First-principles data

MgZnS₂ (Pmc2₁); HSE06; computed smallest direct gap 3.902 eV
zinc metavanadate (C2), +0.75% biaxial strain in the (100) plane; B3LYP; computed smallest direct gap 4.461 eV; vs measured: unstrained ZnV2O6 (C2/m): smallest direct gap = 2.6 eV (powder, diffuse reflectance)